SrAsH (R3m, rhombohedral) / MACE-MPA-0 (machine-learned potential) / volume: 22.6 Å³ per atom
Ti2Co3Ir3 (R-3m, rhombohedral), 1 + 1 superlattice / LDA / volume: 12.5 Å³ per atom
HfZrTi2Ir2 (Imm2, orthorhombic), 1 + 1 superlattice / r²SCAN / volume: 17.3 Å³ per atom
Cs3RbK2As2 (P3m1) / HSE06 / volume: 44.1 Å³ per atom
Zr8NiPtAlGa (P4), 2 + 2 superlattice / PBEsol / volume: 19.4 Å³ per atom
B2 TaW / EAM (force field) / volume: 16.8 Å³ per atom
BaPb2 (P-3m1, trigonal) / HSE06 / volume: 37.9 Å³ per atom
AgGa3P2Se2 (P-4m2, tetragonal) / PBEsol / volume: 22.1 Å³ per atom
AgAu2InBi2 (P-4m2) / PET-OMat-S (machine-learned potential) / volume: 26.0 Å³ per atom
cubic SrTiO3 (Pm-3m, cubic) / HSE06 / volume: 11.8 Å³ per atom [observed: volume = 11.91 Å³/atom (diffraction)]
Ag6InSn (Cmme, orthorhombic), 2 + 2 superlattice / r²SCAN / volume: 18.6 Å³ per atom
TaNbS4 (P-3m1), 2 + 2 superlattice / LDA / volume: 17.8 Å³ per atom
K2Na2PoTe (P4mm, tetragonal), 1 + 1 superlattice / r2SCAN-L / volume: 35.2 Å³ per atom
ZrSnSSe3 (Cm, monoclinic) / rVV10 / volume: 26.1 Å³ per atom
Sc3Pt2 (P-3m1, trigonal) / HSE06 / volume: 20.3 Å³ per atom
Fe3AlGe2 (P4/mmm, tetragonal) / r²SCAN / volume: 11.5 Å³ per atom
Ag3Pt (Pm-3m, cubic) / r²SCAN / volume: 16.7 Å³ per atom
Zn2Pt3 (R-3m, rhombohedral) / SevenNet-0 (machine-learned potential) / volume: 15.1 Å³ per atom
AlSbGa2Se4Te2 (R3m), 2 + 2 superlattice / r2SCAN+D3(BJ) / volume: 26.5 Å³ per atom
Pd3S (Cmcm, orthorhombic) / PBEsol / volume: 15.2 Å³ per atom
YSi3 (Cmcm) / r²SCAN / volume: 19.0 Å³ per atom
W2CoNi (I4/mmm, tetragonal) / PBEsol / volume: 12.9 Å³ per atom
Nb4Co6SiGe (P-3m1), 1 + 1 superlattice / r²SCAN / volume: 12.7 Å³ per atom
MoPt2Pd2 (C2/m, monoclinic) / PBEsol / volume: 14.7 Å³ per atom